DFT results

WC run on rhombohedral Au2SnSb (space group R-3m) (remark: doubtful: it includes the strain energy of another functional's geometry) finished: E_f = -0.12 eV atom⁻¹
HSE06 run on triclinic K3H3BrCl2I3 (space group P1) (remark: doubtful: it includes the strain energy of another functional's geometry) finished: ΔE_mix vs. Pm KHClI and Pm KHBrI = 0.075 meV atom⁻¹
r²SCAN run on CaAg3Ga2 (space group Cmmm) finished: E_f = -0.25 eV atom⁻¹
MACE-MPA-0+D3(BJ) (machine-learned potential) run on ZnSnS3 (space group R-3) (remark: without LO-TO splitting) finished: top zone-centre optical mode = 347 cm^-1
r²SCAN run on tetragonal TiFeNiSi2 (space group I-4m2) finished: density of electronic states g(E) within roughly 0.2 eV on either side of the Fermi level = 0.577 states/eV per atom
PET-OMat-S (machine-learned potential) run on tetragonal Pd2AuAl (space group P4/mmm) finished: lowest optical-branch frequency at the BZ center (negative for an imaginary mode) = 82.02 cm^-1
r2SCAN+rVV10 run on triclinic MnAsSe4 (space group P-1) finished: a = 3.582 Å, b-axis lattice constant = 6.271 Å, unit cell dimension c = 6.276 Å, crystal density = 5.549 g/cm³, mean distance to the closest neighbouring atom = 2.487 Å, mean separation ⟨d⟩ between arsenic and its 6 closest neighbors = 2.591 Å
AM05 run on Ti6Ru2Zn3Cd (space group I4mm) (remark: doubtful: it includes the strain energy of another functional's geometry) finished: E_f = -0.32 eV atom⁻¹
GGA-PBEsol run on orthorhombic SrHfO3 (strontium hafnium oxide) (space group Cmcm) finished: static dielectric constant = 24.6 [observed: SrHfO3 (Pnma): static permittivity = 31 (ceramic, at 1 MHz)]
r²SCAN run on hexagonal Zr2CSb (space group P6_3/mmc) finished: E_f = -0.94 eV atom⁻¹
AM05 run on K3NaS4O10 (space group Pm) finished: calculated bandgap = 3.25 eV
GGA-PBEsol run on monoclinic SrGeP2O8 (space group C2/m), +0.5% uniaxial strain along [010] finished: strain energy per atom = 0.208 meV atom⁻¹, stress along the uniaxial loading direction (positive for tension) = 1.091 GPa
LDA run on tetragonal AuGaSe2 (space group P4_2/m) (remark: without LO-TO splitting) finished: top zone-centre optical mode = 292 cm^-1
PET-OMat-S (machine-learned potential) run on hexagonal Li6AsBi (space group P-6m2) (remark: without LO-TO splitting) finished: top zone-centre optical mode = 442 cm^-1
GGA-PBEsol run on orthorhombic Li3SbSe2Te2 (space group Cmm2) finished: directionally averaged hole effective mass (harmonic mean) = 0.805 m_0, Hill shear modulus = 3.71 GPa, E_Hill = 9.36 GPa, ν_VRH = 0.261, polycrystalline longitudinal sound velocity = 1.825 km s⁻¹
GGA-PBEsol run on orthorhombic Pd5Ag3 (space group Cmmm) finished: lowest optical-branch frequency at the BZ center (negative for an imaginary mode) = 92.78 cm^-1
r²SCAN run on orthorhombic Hf2ZrTa3Mn6 (space group Cmmm) finished: lowest optical-branch frequency at the BZ center (negative for an imaginary mode) = 89.25 cm^-1
PBEsol+SOC run on rhombohedral MgMoCl6 (space group R-3) finished: magnetic moment per atom = 0.25 Bohr magnetons per atom
r2SCAN0 run on trigonal Hg3Mg3S5Te (space group P3m1) finished: volume = 25.3 Å³/atom
HSE06 run on monoclinic BaCd3Sn2O8 (space group Pm) finished: electron band mass = 0.25 m_0
HSE06 run on kesterite-type CZGeS, +1.5% biaxial strain in the (110) plane finished: calculated smallest valence-to-conduction band gap at the same k-point = 1.933 eV, strain energy per atom = 3.807 meV atom⁻¹, average of the two in-plane principal stresses (tension taken as positive) = 2.119 GPa [observed: unstrained Cu2ZnGeS4 (I-4): band gap = 2.25 eV (single crystal, spectroscopic ellipsometry at room temperature)]
PET-MAD-S 1.6 (machine-learned potential) run on Ti2ZnN (space group P63/mmc), +2% biaxial strain in the (0001) plane finished: lowest optical-branch frequency at the BZ center (negative for an imaginary mode) = 83.08 cm^-1
r2SCAN+SOC run on triclinic In3GaAl2P2As4 (space group P1) finished: calculated bandgap = 1.20 eV
MS-PBEl run on tetragonal Mg3BN3 (magnesium boronitride) (space group P4/mmm) finished: volume = 10.9 Å³/atom [observed: Mg3BN3 (P63/mmc): volume = 12.46 Å³/atom (diffraction)]